Calculated properties

crystal & symmetry & system & theory & remark & result & expt. \\
\hline
wurtzite ZnTe & - & +0.75% uniaxial deformation along [112̄0] & r²SCAN & - & cell volume per atom 28.7 Å^3/atom & unstrained ZnTe (P63mc): volume = 27.59 Å³/atom (diffraction) \\
Al4 Mg1 Sr1 & P6/mmm, #191 & -2% uniaxial deformation along [112̄0] & rVV10 & doubtful: the k-mesh, or the interpolation on it, may be too coarse & strain energy -0.488 meV/atom; uniaxial stress (tension positive) 0.115 GPa & - \\